DFT results

| formula | symmetry | case | method | remark | result | lab value |
|---|---|---|---|---|---|---|
| cubic Cr2 O4 Zn1 | No. 227 | using the r2SCAN+U-optimized structure | LC-ωPBE | - | calculated Eg 10.23 eV | - |
| orthorhombic Ce1 Pt1 | No. 63 | - | r2SCANh | - | spin magnetic moment of Ce 1.05 μB | - |
| monoclinic Ni1 P1 S3 | No. 12 | - | PBE+D3 | D3 may have made this false | heat of formation -0.29 eV per atom | - |
| paraelectric SbSI | No. 62 | - | HSE | - | optical permittivity ε_opt 7.31 | SbSI (phase not stated): electronic permittivity = 10 (along c, 295 K) |
| perovskite GdMnO₃ | - | - | r2SCAN+rVV10 | - | magnetization M 0.60 μB/atom | - |
| cubic Al2 Y1 | No. 227 | - | PET-MAD (a learned potential that was trained on r2SCAN), at its own relaxed structure and not DFT's | - | mean atomic volume 20.3 Å³/atom | - |
| ferruccite (NaBF₄) | - | - | PBE+D3 | - | mean atomic volume 12.2 Å³/atom | volume = 12.11 Å³/atom (diffraction) |
| Ti₃SiC₂ MAX phase | - | - | r2SCAN+D3 | - | heat of formation -0.95 eV per atom | - |
| Mg2Si | Fm-3m | - | r2SCANh | - | calculated direct gap Eg^dir 2.90 eV | smallest direct gap = 2.17 eV |
| Cs₂AgBiCl₆ double perovskite | No. 225 | - | HSE | - | mean atomic volume 32.6 Å³/atom | volume = 31.43 Å³/atom (293 K, diffraction) |
| B20 RuGe | - | - | PBE0 | - | calculated direct gap Eg^dir 1.43 eV | band gap = 0.15 eV (B20 cubic, ceramic, electrical resistivity) |
| Al1 N1 | - | - | BEEF-vdW | - | G_iso 125 GPa; E_iso 308 GPa; isotropic transverse contraction ratio 0.234; elastic stiffness c11 379 GPa; elastic stiffness c12 125 GPa; elastic stiffness c13 93.4 GPa | shear modulus = 130 GPa (polycrystal, ultrasonic), Young's modulus = 350 GPa (typical value), Poisson's ratio = 0.25 (ceramic, hot-pressed), C11 = 410 GPa, C12 = 140 GPa (hexagonal, single crystal, extracted by fitting measured SAW data, surface acoustic wave velocities), C13 = 99 GPa |
| spinel ZnFe₂O₄ | - | using the r2SCAN+U-optimized structure | HSE | - | calculated Eg 2.86 eV | band gap = 1.92 eV (spinel) |
| pyrochlore KOs₂O₆ | - | - | PBE+D3 | - | calculated Eg 0.00 eV | band gap = 0 eV (β-pyrochlore, a metal, no gap) |
| CsCl-type CoAl | - | - | AM05 | - | unit-cell parameter a 2.823 Å | a = 2.85 Å (CsCl type) |
| Ti5Ge3 | P63/mcm | - | B3LYP | - | magnetization M 0.00 μB/atom | - |
| orthorhombic I1 In1 | No. 63 | - | r2SCANh | of the electrons alone, at long wavelengths | refractive index (RI) 2.78; Δn 0.168 | - |
| tetragonal B4 Li2 O7 | No. 110 | - | optB86b-vdW, Reuss's bound, as under hydrostatic pressure | - | bulk modulus 39 GPa | - |
| D8₈ Mn₅Si₃ | - | - | GGA-PBEsol | - | heat of formation -0.37 eV per atom | formation enthalpy = -231 kJ/mol (298 K) |
| KNb3O8 | Cmcm | - | HSE | - | heat of formation -2.72 eV per atom | - |
| Cs | Fm-3m | - | r2SCAN0 | - | mean atomic volume 125.4 Å³/atom | Cs (Im-3m): volume = 111.66 Å³/atom (78 K, diffraction) |
| rhombohedral B6 Br1 K3 O10 | No. 160 | r2SCAN-optimized structure | G0W0 from r2SCAN | - | calculated Eg 8.57 eV | - |
| SmScO3 | Pnma | - | vdW-DF3-opt2 | - | heat of formation -3.75 eV per atom | - |
| orthorhombic Li2 Mo2 O11 Se2 | No. 31 | - | r2SCAN+D3 | - | mean atomic volume 12.8 Å³/atom | - |
| fluorite-type AuGa₂ | - | - | revTPSS | - | heat of formation -0.19 eV per atom | - |
| orthorhombic Ba3 Cl1 O10 P3 | No. 29 | - | PBE+D3 | - | mean atomic volume 16.7 Å³/atom | volume = 16.64 Å³/atom (293 K, diffraction) |
| V₂CAs MAX phase | - | - | BLYP | - | magnetization M 0.00 μB/atom | - |
| α-Zn₃P₂ | No. 137 | - | r2SCAN0 | - | heat of formation -0.34 eV per atom | formation enthalpy = -159 kJ/mol (298 K, relative to white phosphorus) |
| monoclinic Pt3 Ta1 | No. 11 | - | r2SCAN-L | - | unit-cell parameter a 4.928 Å; b lattice parameter 5.602 Å; c 9.393 Å; interaxial angle β 100.58 deg | - |
| OsAl2 | I4/mmm | - | GGA-PBEsol | - | unit-cell parameter a 3.156 Å; c 8.296 Å | a = 3.162, c = 8.302 Å |
| tetragonal Mn3 O4 | No. 141 | - | PBEsol, at 300 K with vibrations, on the crystal relaxed again in that | - | mean atomic volume 10.8 Å³/atom | volume = 11.16 Å³/atom (diffraction) |
| n = 2 Ruddlesden–Popper Sr₃Ti₂O₇ | - | - | HSEsol | - | calculated Eg 3.46 eV | band gap = 3.22 eV (powder, photoelectrochemical photocurrent spectrum) |